First-principles data

Ni₈Al₂Si (I4/mmm)
functional: r2SCAN
formation energy: -0.40 eV/atom

Mn₂FeN₃ (I4/mmm)
functional: r2SCAN
formation energy: -0.36 eV/atom

ScGa₃N₄ (Cmcm)
functional: HSE06
formation energy: -0.79 eV/atom

Ba₃Ti₂O₇ (I4/mmm)
functional: r2SCAN+U+rVV10
formation energy: -3.38 eV/atom

Ba₇Ca₈Cu(O₂)₁₆ (P1)
functional: PBE0
formation energy: -1.81 eV/atom

BaCa₈La₂Y₂Hf₁₆Cu₆Te₁₂Se (P4/mmm)
functional: r2SCAN
formation energy: -1.05 eV/atom

NaTl5Ag4S10 (I-4)
functional: r2SCAN+rVV10
formation energy: -0.29 eV/atom

KF (P63/mmc)
functional: r2SCAN+rVV10
formation energy: -2.95 eV/atom
measured: KF (Fm-3m): formation enthalpy -567 kJ/mol (298.15 K, National Bureau of Standards evaluated thermochemical data)

HfW₃N₆ (P6₃/mcm)
functional: r2SCAN
formation energy: -0.84 eV/atom

BaLaGaTiO₆ (P2₁/m)
functional: r2SCAN
formation energy: -3.19 eV/atom

LiSr₄SbS₃ (P6₃/mmc)
functional: r2SCAN+rVV10
formation energy: -1.99 eV/atom

TiSiTe₄ (Cmc2₁)
functional: r2SCAN+rVV10
formation energy: -0.41 eV/atom

Y₃O₄ (R-3m)
functional: r2SCAN
formation energy: -3.50 eV/atom

Co₄Pt₂₃ (P-31m)
functional: r2SCAN
formation energy: -0.07 eV/atom

LaPb7 (Fm-3m)
functional: r2SCAN
formation energy: -0.24 eV/atom

Sc3S4 (I4/mmm)
functional: r2SCAN
formation energy: -2.17 eV/atom